Calculated properties

* Tl2Cr3Te6 [C2/m]: r²SCAN+rVV10 (remark: the magnetic order is undecided) maximum atomic magnetic moment μ_max 3.13 μ_B, magnetic polarization J 0.30 T, abs(P(EF)) 12 %, lowest energy among non-FM spin configurations, referenced to FM -1 meV per magnetic atom
* Co3 Pt3 Ti2 [Pmmm]: r²SCAN maximum atomic magnetic moment μ_max 1.65 μ_B, magnetic polarization J 0.29 T, abs(P(EF)) 81 %, lowest energy among non-FM spin configurations, referenced to FM 54 meV per magnetic atom
* MnTaOF₅·4H₂O [P2₁]: r²SCAN+U+rVV10 (remark: the magnetic order is undecided) maximum atomic magnetic moment μ_max 4.20 μ_B, magnetic polarization J 0.29 T, lowest energy among non-FM spin configurations, referenced to FM -1 meV per magnetic atom
* O6 Ti2 V1 [P4₂/mnm]: r²SCAN+U maximum atomic magnetic moment μ_max 0.81 μ_B, magnetic polarization J 0.00 T, lowest energy among non-FM spin configurations, referenced to FM -2 meV per magnetic atom
* In1 O5 V2 [Cmcm]: r²SCAN+U (remark: the magnetic order is undecided) maximum atomic magnetic moment μ_max 1.17 μ_B, magnetic polarization J 0.36 T, abs(P(EF)) 100 %, lowest energy among non-FM spin configurations, referenced to FM 2 meV per magnetic atom
* FeCu [P4/mmm]: r²SCAN maximum atomic magnetic moment μ_max 2.94 μ_B, magnetic polarization J 1.43 T, abs(P(EF)) 53 %, lowest energy among non-FM spin configurations, referenced to FM 74 meV per magnetic atom; vs experimental value: Fe0.5Cu0.5 (alloy, Fm-3m): ordered moment = 2.35 μB (for Fe, low-temperature saturation magnetization); FeCu (alloy, Fm-3m): saturation moment per atom = 1.162 μB (0 K, saturation magnetization)
* F8 K2 Ni3 [C2/m]: r²SCAN+U (remark: the magnetic order is undecided) maximum atomic magnetic moment μ_max 1.75 μ_B, magnetic polarization J 0.36 T, lowest energy among non-FM spin configurations, referenced to FM 0.0 meV per magnetic atom
* O29 V12 [C2/m]: r²SCAN+U (remark: the magnetic order is undecided) maximum atomic magnetic moment μ_max 0.40 μ_B, magnetic polarization J 0.05 T, abs(P(EF)) 99 %, lowest energy among non-FM spin configurations, referenced to FM 0.0 meV per magnetic atom